Compound & Space group & System & Method & Remark & Result & measured \\
\hline
ordered ZnTe$_{0.75}$Se$_{0.25}$ & P-43m, no. 215 & - & DFT (LDA) & doubtful & static dielectric constant 11.4 & - \\
Na2O & Fm-3m & +1.2% uniaxial strain along [111] & DFT-PBE & - & theoretical band gap 1.85 eV & - \\
ordered Mg$_{0.25}$Zn$_{0.75}$S$_{0.5}$Te$_{0.5}$ & P3m1, no. 156 & - & DFT-PBEsol & - & mean electron effective mass 0.11 electron masses & - \\
B1 InN & - & -2.25% biaxial strain in the (001) plane & DFT-PBE & - & theoretical band gap 0.00 eV & unstrained InN (P63mc): band gap 0.71 eV (10 K) \\
ScTaP$_{2}$ & P-6m2, no. 187 & P-6m2 order with 5% unlike pairs & DFT-PBEsol & - & density of states within about 0.4 eV of the Fermi level 0.404 states/eV per atom; energy relative to the P-6m2 order with 30% unlike pairs 67.09 meV/atom & - \\
Mo4S4SeTe3 & Pm & +0.5% biaxial strain in the (001) plane & PET-OMat-S+D3(BJ) (machine-learned potential) & - & volume 20.8 Å³ per atom & - \\
alpha-Si$_{3}$N$_{4}$ & P31c, no. 159 & - & MACE-MPA-0 (machine-learned potential) & - & shear modulus (Hill average) 134.2 GPa; Young's modulus (Hill average) 335.3 GPa; elastic constant C11 405.3 GPa; elastic constant C12 135.1 GPa; elastic constant C13 120.6 GPa; elastic constant C33 442.7 GPa & Young's modulus 320 GPa (α, ceramic); Si3N4 (P63/m): shear modulus 122 GPa (ceramic, 298 K, hot-pressed with Y2O3 sintering aid) \\
ordered MgHf$_{0.5}$Ti$_{0.5}$O$_{3}$ & P4/mmm, no. 123 & - & DFT-PBEsol & - & theoretical band gap 0.74 eV & - \\